## B1 HfN, (111) biaxial strain, ε = +2.4%
GGA-PBE results
D(E) averaged from about 0.2 eV below to about 0.2 eV above E$_{F}$: 0.304 states/eV per atom
Fermi velocity averaged over the Fermi surface: 10.68 10⁵ m/s
avg. in-plane stress (+ = tension): 10.03 GPa

## DyPtBi [F-43m], -1% biaxial strain in the (001) plane
r²SCAN results
remark: doubtful: the cells may be in different spin or electronic states, so their differences needn't come from the stated change
D(E) averaged from about 0.2 eV below to about 0.2 eV above E$_{F}$: 1.741 states/eV per atom
Fermi velocity averaged over the Fermi surface: 0.882 10⁵ m/s
near-E$_{F}$ spin polarization: -88.31 %
largest local magnetic moment (spin contribution): 4.771 Bohr magnetons

## InCuNiSn [Pmn2$_{1}$], in the unit cell of AgCuNiSn
GGA-PBEsol results
D(E) averaged from about 0.2 eV below to about 0.2 eV above E$_{F}$: 0.380 states/eV per atom

## TiVSiGe [Pmm2], (001) biaxial strain, ε = +3.6%
GGA-PBEsol results
D(E) averaged from about 0.2 eV below to about 0.2 eV above E$_{F}$: 0.685 states/eV per atom

## ordered HfGe$_{0.5}$Sn$_{0.5}$ [P3m1]
GGA-PBE results
D(E) averaged from about 0.2 eV below to about 0.2 eV above E$_{F}$: 0.835 states/eV per atom
Fermi velocity averaged over the Fermi surface: 4.871 10⁵ m/s

## ordered W$_{0.5}$Mo$_{0.5}$ [R$\bar{3}$m], in the unit cell of NbMo
LAK results
D(E) averaged from about 0.2 eV below to about 0.2 eV above E$_{F}$: 0.632 states/eV per atom
Fermi velocity averaged over the Fermi surface: 7.435 10⁵ m/s

## ZrTaSi$_{2}$ [Pmm2], in the unit cell of TiTaSi$_{2}$
GGA-PBEsol results
D(E) averaged from about 0.2 eV below to about 0.2 eV above E$_{F}$: 0.498 states/eV per atom

## La$_{2}$Fe$_{3}$AuSi$_{4}$ [P$\bar{4}$m2]
r²SCAN results
remark: not the ground state
D(E) averaged from about 0.2 eV below to about 0.2 eV above E$_{F}$: 0.446 states/eV per atom
near-E$_{F}$ spin polarization: -30.91 %
largest local magnetic moment (spin contribution): 2.780 Bohr magnetons

## NaAg$_{2}$ [Fd$\bar{3}$m]
vdW-DF-cx results
D(E) averaged from about 0.2 eV below to about 0.2 eV above E$_{F}$: 0.273 states/eV per atom

## CoCuAl$_{5}$ [Cm], +2.4% [010] uniaxial strain, lateral dimensions fixed
LDA results
D(E) averaged from about 0.2 eV below to about 0.2 eV above E$_{F}$: 0.368 states/eV per atom
strain energy: 5.749 meV per atom
uniaxial stress σ (positive in tension): 5.331 GPa

## HfWMo2N4 [P2/m], at p = 8 GPa
LDA results
D(E) averaged from about 0.2 eV below to about 0.2 eV above E$_{F}$: 0.434 states/eV per atom

## TiWN$_{2}$ [R$\bar{3}$m], at p = 6 GPa
WC results
D(E) averaged from about 0.2 eV below to about 0.2 eV above E$_{F}$: 0.503 states/eV per atom
Fermi velocity averaged over the Fermi surface: 6.208 10⁵ m/s

## HfTaSnS6 [P3m1], at 1 GPa
PBE+D3(BJ) results
D(E) averaged from about 0.2 eV below to about 0.2 eV above E$_{F}$: 0.253 states/eV per atom

## rock-salt CeN
r²SCAN results
remark: doubtful
D(E) averaged from about 0.2 eV below to about 0.2 eV above E$_{F}$: 1.182 states/eV per atom

## LaMn$_{2}$Si$_{2}$ [I4/mmm]
LAK results
D(E) averaged from about 0.2 eV below to about 0.2 eV above E$_{F}$: 0.593 states/eV per atom
near-E$_{F}$ spin polarization: -40.99 %
largest local magnetic moment (spin contribution): 2.474 Bohr magnetons
lab value: ordered moment = 2.4 μB (for Mn, 2 K, neutron diffraction)

## GeSi$_{3}$C$_{3}$Sn [Pm], (010) biaxial strain, ε = -2.4%
WC results
D(E) averaged from about 0.2 eV below to about 0.2 eV above E$_{F}$: 0.045 states/eV per atom

## HfSiCSn [P3m1], on the lattice of GeSiCSn
rev-vdW-DF2 results
D(E) averaged from about 0.2 eV below to about 0.2 eV above E$_{F}$: 0.173 states/eV per atom
Fermi velocity averaged over the Fermi surface: 5.685 10⁵ m/s

## Cd3BN3 [P4/mmm], +2% uniaxial strain along [100]
WC results
D(E) averaged from about 0.2 eV below to about 0.2 eV above E$_{F}$: 0.086 states/eV per atom
strain energy: 2.430 meV per atom
uniaxial stress σ (positive in tension): 3.004 GPa

## FeCoPt [I4mm]
GGA-PBEsol results
remark: doubtful
D(E) averaged from about 0.2 eV below to about 0.2 eV above E$_{F}$: 1.109 states/eV per atom

## AgSb$_{2}$Au [Cmmm]
LDA (VWN) results
D(E) averaged from about 0.2 eV below to about 0.2 eV above E$_{F}$: 0.388 states/eV per atom
Fermi velocity averaged over the Fermi surface: 12.08 10⁵ m/s

## W$_{2}$MoGe$_{2}$Si$_{4}$ [C2/m]
MS2 results
D(E) averaged from about 0.2 eV below to about 0.2 eV above E$_{F}$: 0.102 states/eV per atom

## PdMg [Pm-3m], on the lattice of PdAl
r²SCAN results
D(E) averaged from about 0.2 eV below to about 0.2 eV above E$_{F}$: 0.411 states/eV per atom
Fermi velocity averaged over the Fermi surface: 8.160 10⁵ m/s

## cubic TiC
LDA results
D(E) averaged from about 0.2 eV below to about 0.2 eV above E$_{F}$: 0.151 states/eV per atom
Fermi velocity averaged over the Fermi surface: 5.573 10⁵ m/s
unscreened plasma energy averaged over polarisation directions: 3.523 eV
orientation-averaged ρλ product: 24.34 10⁻¹⁶ Ω m²

## KLaNbRuO$_{6}$ [F$\bar{4}$3m], +3% [111] uniaxial strain, lateral dimensions fixed
r²SCAN results
remark: doubtful
D(E) averaged from about 0.2 eV below to about 0.2 eV above E$_{F}$: 0.278 states/eV per atom
near-E$_{F}$ spin polarization: -99.59 %
largest local magnetic moment (spin contribution): 0.807 Bohr magnetons